Computed values

## InBN2 (space group R3m, #160), at 8 GPa
HSE06@PBE results
calculated energy band gap: 1.9 eV

## Li2Sr6SbAsO12 (space group R-3), -1.6% biaxial strain in the (11-20) plane
PBEsol results
remark: doubtful
harmonic mean of the directional hole effective masses: 1.944 m₀

## VHfS4, two-dimensional (2D) nanosheet, in-plane uniaxial ε = +1.6%, ⊥ shortest lattice translation
PBEsol results
workfunction: 5.8 eV

## Al4Rh6YLa (space group P6/mmm, #191), keeping the LaYRh6Sn4 lattice
r2SCAN results
calculated energy band gap: 0.0 eV

## silver gallium disulfide (AgGaS2) (space group R3m, #160)
PBE results
atomic volume: 20 Å³ per atom
experiment: AgGaS2 (I-42d): volume 21.30 Å³/atom (diffraction)

## WSeO6 (space group P4/mmm, #123)
MACE-MPA-0 (machine-learned potential) results
B_0: 128 GPa

## Zr2Br5Cl3 (space group P1), +2.4% biaxial strain in the (010) plane
PBE0@PBE results
calculated smallest valence-to-conduction band gap at the same k-point: 5.088 eV

## Ni5Pd4Fe2Mn (space group Pmm2, #25), under biaxial strain of +1% in the (001) plane
PBE results
calculated energy band gap: 0.0 eV

## L12 Rh3Hf
PBE results
atomic volume: 15 Å³ per atom
experiment: volume 14.96 Å³/atom (diffraction)

## OsZrPbSrO6 (space group I-4, #82)
vdW-DF-C09 results
remark: doubtful: it includes the strain energy of another functional's geometry
enthalpy of formation: -2.4 eV/atom

## RuScGe (space group P-62m, #189), under biaxial strain of -3.6% in the (0001) plane
LAK results
remark: doubtful
DOS within ~0.2 eV of E_F: 0.345 states/eV per atom

## B19′ TiNi, under biaxial strain of -4.5% in the (010) plane
PBE results
DOS within ~0.2 eV of E_F: 0.852 states/eV per atom
average Fermi velocity: 1.859 10⁵ m/s
E_strain: 36.34 meV/atom
avg. in-plane stress (+ = tension): -9.824 GPa

## Al2Ir (space group P4/mmm, #123), uniaxial [110] strain of +0.5%
revTPSS results
DOS within ~0.2 eV of E_F: 0.331 states/eV per atom
average Fermi velocity: 8.292 10⁵ m/s

## MoTi2NbN4 (space group P4/mmm, #123)
MACE-MPA-0 (machine-learned potential) results
enthalpy of formation: -1.2 eV/atom

## AlGaIn2As4 (space group Pmm2, #25)
HSE06 results
calculated smallest valence-to-conduction band gap at the same k-point: 1.133 eV

## copper(I) gallium oxide (CuGaO2) (space group P63/mmc, #194), keeping the CuInO2 lattice
PBEsol+U results
calculated energy band gap: 0.2 eV
experiment: unstrained CuGaO2 (phase not stated): optical gap 3.6 eV (direct absorption edge, at F and L points)

## IrSi (space group Pm-3m)
PW91 results
DOS within ~0.2 eV of E_F: 1.155 states/eV per atom

## Al3PAsSb (space group P3m1, #156)
r2SCAN results
lowest optical-branch frequency at the BZ center (negative for an imaginary mode): 59.88 cm⁻¹

## silicon(IV) oxide (SiO2) (space group I-4, #82)
PBE results
electron band mass: 0.57 m₀
experiment: SiO2 (amorphous): electron mass 0.5 m_e (film, tunnelling effective mass, thermally grown thin oxide, Fowler-Nordheim tunnelling)

## LiInO2 (space group I41/amd)
PBEsol results
harmonic mean of the directional hole effective masses: 1.017 m₀

## inverse spinel magnesium gallium oxide (space group Imma, #74), uniaxial [010] strain of -1.6%
GLLB-SC results
electron band mass: 0.32 m₀

## wurtzite SiGe, uniaxial [11-20] strain of -2.4%
PBEsol results
lowest optical-branch frequency at the BZ center (negative for an imaginary mode): 66.90 cm⁻¹

## ZnMgO2 (space group Pmn21, #31), +1.6% biaxial strain in (001), no Poisson relaxation
PBE results
E_strain: 5.199 meV/atom
avg. in-plane stress (+ = tension): 4.319 GPa

## pyrite-type palladium diselenide
PET-MAD-S 1.6 (machine-learned potential) results
remark: without LO-TO splitting
maximum zone-center phonon frequency (no LO-TO splitting): 227 cm⁻¹
experiment: PdSe2 (orthorhombic puckered pentagonal layered, Pbca): highest zone-centre phonon 271.5 cm⁻¹ (300 K, Raman)